CuNO₃ (Pnma, No. 62) / HSE06+D3 / V/N 12.3 Å3/atom
Ba₈Sr₂Mg₂Ga₂OsTa₂W₃O₃₀ (Immm, No. 71) / r²SCAN+U / V/N 13.1 Å3/atom
Gd₂O₃ (C2/m, No. 12) / r²SCAN / V/N 14.4 Å3/atom; vs measured: Gd2O3 (Ia-3): volume 15.80 Å³/atom (293 K, diffraction)
Cd₆InSb₄I₃ (Fm3̄m, No. 225) / r²SCAN+rVV10 / V/N 47.0 Å3/atom
Mo₈BS₁₆Br₃ (R3, No. 146) / r²SCAN+rVV10 / V/N 20.1 Å3/atom
Hf2BiS (P63/mmc) / r²SCAN / V/N 20.9 Å3/atom
Hf₅Al₆C₉ (R3̄m, No. 166) / r²SCAN / V/N 11.8 Å3/atom
WFeGe (F4̄3m, No. 216) / rev-vdW-DF2 / V/N 14.7 Å3/atom
hexagonal GeSb₂Te₄ / rev-vdW-DF2 / V/N 31.1 Å3/atom
TaSbO₄ (Pna2₁, No. 33) / r²SCAN / V/N 13.6 Å3/atom; vs measured: TaSbO4 (Pnna): volume 13.37 Å³/atom (diffraction)
ordered Li₂MgGa₀.₅Al₀.₅ (R3m, No. 160) / r²SCAN / V/N 17.6 Å3/atom
MnP-type PtGe / r²SCAN / V/N 16.4 Å3/atom; vs measured: volume 16.14 Å³/atom (diffraction)
CdSnP₂ chalcopyrite / HSE06 / V/N 25.5 Å3/atom
TlBaAg₂Cu₂Se₄ (Cmm2, No. 35) / r²SCAN / V/N 23.1 Å3/atom
Mo₂Os₂N (R3̄m, No. 166) / vdW-DF-cx / V/N 12.6 Å3/atom
BeGeN₂ (I4̄2d, No. 122) / r²SCAN+rVV10 / V/N 9.2 Å3/atom
Cs₃AsS₃ (P2₁3, No. 198) / r²SCAN+rVV10 / V/N 37.0 Å3/atom
CaGa₂O₄ (Fd3̄m, No. 227) / r²SCAN / V/N 11.7 Å3/atom; vs measured: CaGa2O4 (P21/c): volume 13.29 Å³/atom (diffraction)
Ti₄MoN₃ (Cmcm, No. 63) / r²SCAN / V/N 11.2 Å3/atom
Rb₁₂BaSn₅I₁₂ (P3m1, No. 156) / r²SCAN / V/N 47.1 Å3/atom
MoB₂S₄ (R3m, No. 160) / r²SCAN+rVV10 / V/N 15.5 Å3/atom
MgTaV2O6 (P1) / r²SCAN+U / V/N 10.7 Å3/atom
LiSrP (P6₃/mmc, No. 194) / r²SCAN+rVV10 / V/N 22.0 Å3/atom
Dy₂O₂S (P3̄m1, No. 164) / r²SCAN / V/N 16.3 Å3/atom
CrMoO₃ (R3̄, No. 148) / r²SCAN+U / V/N 10.8 Å3/atom
MgPtTeO6 (P-31c) / HSE06 / V/N 11.3 Å3/atom
BaAl₄C₂N₂ (P4₂/m, No. 84) / HSEsol / V/N 12.5 Å3/atom
Li₂PtIn (P6₃/mmc, No. 194) / r²SCAN / V/N 17.6 Å3/atom
ZnSn₃O₆ (Ia3̄, No. 206) / r²SCAN / V/N 13.1 Å3/atom
chalcopyrite AgAlS2 (I-42d) / HSE06 / V/N 21.4 Å3/atom; vs measured: volume 20.80 Å³/atom (diffraction)
Cd2TeS (P-4m2) / r²SCAN / V/N 29.9 Å3/atom
K3MgTiBr9 (P63) / r²SCAN / V/N 31.9 Å3/atom